DFT results

formula & symmetry & expt. & theory & E$_{f}$ [eV per atom] \\
\hline
Sr$_{3}$Al$_{2}$O$_{6}$ (tristrontium aluminate) & No. 139 & Sr3Al2O6 (Pa-3): formation enthalpy = -3544.7 kJ/mol (298 K) & r2SCAN meta-GGA & -3.2 \\
Sr$_{2}$PdH$_{4}$ & No. 139 & - & r2SCAN meta-GGA & -0.6 \\
Rb$_{4}$PdBr$_{2}$ & No. 122 & - & r2SCAN+rVV10 & -1.1 \\
TlCuS & No. 129 & formation enthalpy = -88.31 kJ/mol (298 K, EMF of cells with a Cu+ solid electrolyte) & r2SCAN+rVV10 & -0.3 \\
K$_{2}$Mg$_{3}$AgSb$_{3}$ & No. 189 & - & r2SCAN meta-GGA & -0.5 \\
Ca$_{2}$Ni$_{2}$GaC & No. 71 & - & r2SCAN meta-GGA & -0.4 \\
AcAs & No. 225 & - & r2SCAN+rVV10 & -1.8 \\
KMg$_{2}$Zn$_{2}$As$_{3}$ & No. 115 & - & r2SCAN meta-GGA & -0.6 \\
PbPo(BO$_{3}$)$_{2}$ & No. 148 & - & r2SCAN meta-GGA & -1.9 \\
MgF2 & C2/m & MgF2 (P42/mnm): formation enthalpy = -3.883 eV/atom (298 K, fluorine bomb calorimetry) & r2SCAN+rVV10 & -3.8 \\
Mg2Pt & I4/mcm & formation enthalpy = -195.6 kJ/mol, or -0.6758 eV/atom (powder, 298 K, solution calorimetry in tin) & r2SCAN+rVV10 & -0.7 \\
ScFe$_{2}$Ir$_{5}$ & No. 139 & - & r2SCAN meta-GGA & -0.4 \\
Th6SiP7 & R3 & - & r2SCAN meta-GGA & -1.5 \\
BaPd3Zn2 & P6/mmm & - & GGA-PBEsol & -0.6 \\
Cs$_{2}$HgCl$_{4}$ (cesium tetrachloromercurate) & No. 14 & - & r2SCAN+rVV10 & -1.7 \\
YAl4B & P6/mmm & - & r2SCAN meta-GGA & -0.2 \\
SrHg$_{3}$ & No. 194 & - & r2SCAN meta-GGA & -0.5 \\
CsKMg$_{2}$F$_{6}$ & No. 221 & - & r2SCAN meta-GGA & -3.5 \\
BNH$_{2}$ & No. 31 & - & r2SCAN+rVV10 & -0.6 \\
Ac5BiS4 & I4/m & - & r2SCAN+rVV10 & -2.1 \\
NaBiS$_{2}$ (sodium bismuth sulfide) & No. 129 & - & r2SCAN+rVV10 & -0.8 \\
rock salt titanium carbide & - & formation enthalpy = -184.1 kJ/mol (NaCl type, 298 K) & r2SCAN meta-GGA & -1.0 \\
KBrCl & I4/mmm & - & r2SCAN+rVV10 & -1.5 \\
Mg$_{2}$Pd$_{5}$Pb & No. 123 & - & r2SCAN meta-GGA & -0.5 \\